First-principles data

## GaBN₂ (112̄0) surface [No. 156], t_film = 5.7 Å
vdW-DF-cx results
EA: 3.22 eV

## SiC [Imm2], neutral Si vacancy, under -3% of biaxial strain in the (110) plane, 32-atom cell
WC results
largest local spin magnetic moment μ_spin: 0.410 Bohr magnetons

## Na2Zn2S3 [P21/c], (010) surface, 7.1 Å film
SCAN results
EA: 2.11 eV

## Sn₃Ge₅ [No. 38]
PBE results
unit-cell edge length a: 4.324 Å
b-axis lattice constant: 8.610 Å
unit cell dimension c: 12.29 Å
density: 5.223 g/cm³
average nearest-neighbor distance: 2.596 Å
mean interatomic distance between tin and its 4 nearest neighbouring atoms: 2.716 Å

## BaSrTa₂N₂O₄ [No. 121]
PBEsol results
formation energy: -2.44 eV atom⁻¹

## InAlPAs [No. 160]
PBE results
remark: doubtful: it includes the strain energy of another functional's geometry
formation energy: -0.34 eV atom⁻¹

## WMoS₃Se [No. 156], V_S⁰ defect (site 1 of 3), cell size N_atoms = 24
PBE+D3(BJ) results
mean outward relaxation of the nearest neighbours around the defect: -0.050 Å
maximum change in position of a host atom: 0.060 Å

## InGa₅As₂P₄ [No. 1]
PBEsol results
density: 4.701 g/cm³
average nearest-neighbor distance: 2.383 Å
unit-cell edge length a: 6.480 Å
b-axis lattice constant: 6.806 Å
unit cell dimension c: 6.814 Å
mean interatomic distance between gallium and its 4 nearest neighbouring atoms: 2.392 Å

## SnGe2Te3 [Cm]
HSE03 results
theoretical band gap Eg: 0.39 eV

## WMoS₂Se₂ [No. 187]
rev-vdW-DF2 results
unit-cell edge length a: 3.232 Å
unit cell dimension c: 12.73 Å

## platinum ditelluride [No. 164]
PBEsol results
atomic volume: 24.1 Å³/atom
lab value: volume 24.43 Å³/atom (diffraction)

## Pb₂SSe [No. 166], I_Se defect, substituted fraction x = 1/7
PBE results
unit-cell edge length a: 4.358 Å
unit cell dimension c: 21.36 Å
average of the 6 shortest interatomic distances from the doping site: 3.351 Å
change in cell volume per atom: 2.073 %